Computed values

compound & symmetry & system & method & remark & result & experiment \\
\hline
rock-salt silver(I) bromide & - & (111)-plane biaxial strain: +0.5% & PET-MAD-S 1.6+D3(BJ) (machine-learned potential) & - & elastic strain energy 0.158 meV atom⁻¹; average in-plane stress (tensile positive) 0.149 GPa & - \\
Mn4Sn4O13 & F-43m & - & PBE+U & - & max. atomic spin moment m$_{s}$ 3.130 μB & - \\
trigonal Ga$_{5}$Al$_{3}$Se$_{8}$ & No. 156 & +2% biaxial (0001) strain at constant perpendicular cell length & PBEsol+D3(BJ) & - & calculated band-gap energy 0.81 eV & - \\
tetragonal Fe$_{3}$Co & No. 123 & - & LDA (VWN) & - & DOS within ~0.2 eV of E$_{F}$ 0.643 states/eV per atom; avg. Fermi velocity v$_{F}$ 3.520 10⁵ m/s; near-E$_{F}$ spin polarization -4.02 %; max. atomic spin moment m$_{s}$ 2.574 μB & - \\
cubic SrCaZr$_{2}$O$_{6}$ & No. 225 & - & AM05 & doubtful & orientationally averaged effective hole mass (harmonic average) 1.226 m_0 & - \\
trigonal Ge$_{2}$Al$_{2}$S$_{5}$ & No. 164 & - & DFT (LDA) & doubtful & DOS within ~0.2 eV of E$_{F}$ 0.054 states/eV per atom & - \\
Ba2TiNbO6 & P4/mmm & -2% biaxial strain in the (001) plane & PET-OMat-S (machine-learned potential) & - & V/N 13.4 A^3/atom & - \\
VCoNiSi6 & I4mm & - & SevenNet-l3i5 (machine-learned potential) & without LO-TO splitting & ω$_{max}$(Γ) 436 cm⁻¹ & - \\
tetragonal Ba$_{2}$ZrPbO$_{6}$ & No. 123 & - & DFT (PBEsol) & - & elastic stiffness c33 272.1 GPa; elastic stiffness c44 71.18 GPa & - \\
BN & P-6m2 & at 8 GPa & rVV10 & - & calculated minimum direct band gap 4.254 eV & BN (hexagonal (layered), P63/mmc): smallest direct gap = 6.42 eV (film, 300 K, photocurrent excitation spectroscopy) \\
cubic GeHfO$_{4}$ & No. 216 & - & r2SCAN+D3(BJ)-ATM & - & total (electronic + ionic) dielectric constant 3.9 & - \\
rhombohedral Ga$_{2}$Al$_{3}$As$_{4}$Sb & No. 160 & - & PBEsol+D3 & doubtful: the gap is so narrow that the bands may be inverted & CBM effective mass 0.06 m_0 & - \\